Calculated properties

LaMnC (P4/nmm, tetragonal) by r2SCAN meta-GGA (remark: the magnetic order is undecided) -> largest atomic moment 1.80 μB, magnetisation 0.38 T, size of the spin polarisation at Fermi level 28 %, lead of parallel spins over the best other order 2 meV per magnetic atom
Gd2Th5O13 (P1, triclinic) by r2SCAN meta-GGA -> largest atomic moment 6.87 μB, magnetisation 0.00 T, lead of parallel spins over the best other order -1 meV per magnetic atom
La2Co3Zn14 (R-3m) by r2SCAN meta-GGA -> largest atomic moment 1.60 μB, magnetisation 0.00 T, size of the spin polarisation at Fermi level 0.0 %, lead of parallel spins over the best other order -16 meV per magnetic atom
Ag3CoF6 (C2/m, monoclinic) by r2SCAN+U -> largest atomic moment 3.12 μB, magnetisation 0.00 T, lead of parallel spins over the best other order -2.4 meV per magnetic atom
K2ReMnH6 (Fm-3m, cubic) by r2SCAN meta-GGA -> largest atomic moment 3.89 μB, magnetisation 0.00 T, lead of parallel spins over the best other order -58 meV per magnetic atom
Ba2TcO4 (I4/mmm, tetragonal) by r2SCAN meta-GGA -> largest atomic moment 1.54 μB, magnetisation 0.00 T, lead of parallel spins over the best other order -271 meV per magnetic atom
Nd4Cu3ReO12 (Pmmn, orthorhombic) by r2SCAN meta-GGA (remark: 4f moments left out; the magnetic order is undecided) -> largest atomic moment 0.46 μB, magnetisation 0.08 T, size of the spin polarisation at Fermi level 56 %, lead of parallel spins over the best other order 0.0 meV per magnetic atom
ordered NiSe1.5S0.5 (R-3, rhombohedral) by r2SCAN+rVV10 -> largest atomic moment 1.25 μB, magnetisation 0.00 T, lead of parallel spins over the best other order -115 meV per magnetic atom
marcasite-type MnSb2 (Pnnm) by GGA-PBE -> largest atomic moment 2.56 μB, magnetisation 0.00 T, size of the spin polarisation at Fermi level 0.0 %, lead of parallel spins over the best other order -53 meV per magnetic atom [observed: ordered moment 2.7 μB (for Mn, 4 K, powder neutron diffraction)]
NpZn2 (P6/mmm) by GGA-PBE -> largest atomic moment 3.57 μB, magnetisation 0.88 T, size of the spin polarisation at Fermi level 57 %, lead of parallel spins over the best other order 28 meV per magnetic atom
V3CrSi8 (C222, orthorhombic) by r2SCAN meta-GGA -> largest atomic moment 0.92 μB, magnetisation 0.00 T, size of the spin polarisation at Fermi level 0.0 %, lead of parallel spins over the best other order -13 meV per magnetic atom
Mn6Ni16Si7 G-phase by r2SCAN meta-GGA -> largest atomic moment 3.91 μB, magnetisation 0.00 T, size of the spin polarisation at Fermi level 0.0 %, lead of parallel spins over the best other order -36 meV per magnetic atom
CrTiF6 (I4/mmm) by r2SCAN+U -> largest atomic moment 3.11 μB, magnetisation 0.00 T, lead of parallel spins over the best other order -1 meV per magnetic atom
Sr2CuFeO3S (P4/nmm, tetragonal) by r2SCAN meta-GGA -> largest atomic moment 3.61 μB, magnetisation 0.00 T, lead of parallel spins over the best other order -260 meV per magnetic atom [observed: ordered moment 3.42 μB (for Fe, 1.5 K, neutron powder diffraction)]
CoPtO3 (Fddd, orthorhombic) by r2SCAN+U -> largest atomic moment 2.59 μB, magnetisation 0.00 T, lead of parallel spins over the best other order -4 meV per magnetic atom
NaPbFe2O6 (Pc, monoclinic) by r2SCAN meta-GGA -> largest atomic moment 3.63 μB, magnetisation 0.78 T, size of the spin polarisation at Fermi level 73 %
CeNiGe (Pnma, orthorhombic) by r2SCAN meta-GGA -> largest atomic moment 0.54 μB, magnetisation 0.00 T, size of the spin polarisation at Fermi level 0.0 %, lead of parallel spins over the best other order -17 meV per magnetic atom
KMn2CrO6 (Cmcm, orthorhombic) by r2SCAN+U (remark: the magnetic order is undecided) -> largest atomic moment 2.74 μB, magnetisation 0.76 T, lead of parallel spins over the best other order 0.0 meV per magnetic atom
CrNbF6 (P-1, triclinic) by r2SCAN+rVV10 -> largest atomic moment 3.03 μB, magnetisation 0.55 T, lead of parallel spins over the best other order 1 meV per magnetic atom
Hf2Fe (Fd-3m, cubic) by r2SCAN meta-GGA -> largest atomic moment 2.15 μB, magnetisation 0.00 T, size of the spin polarisation at Fermi level 0.0 %, lead of parallel spins over the best other order -7 meV per magnetic atom
A-site-ordered perovskite LaCu3Mn4O12 by r2SCAN meta-GGA -> largest atomic moment 2.73 μB, magnetisation 0.60 T, size of the spin polarisation at Fermi level 100 %
La3Ti2O7 (I4/mmm, tetragonal) by r2SCAN meta-GGA -> largest atomic moment 0.43 μB, magnetisation 0.00 T, size of the spin polarisation at Fermi level 0.0 %, lead of parallel spins over the best other order -20 meV per magnetic atom
LaCrOS2 (Pnma, orthorhombic) by r2SCAN+rVV10 -> largest atomic moment 2.41 μB, magnetisation 0.40 T, lead of parallel spins over the best other order 1 meV per magnetic atom
Ra2MnReO6 (P-6m2, hexagonal) by r2SCAN meta-GGA -> largest atomic moment 2.34 μB, magnetisation 0.00 T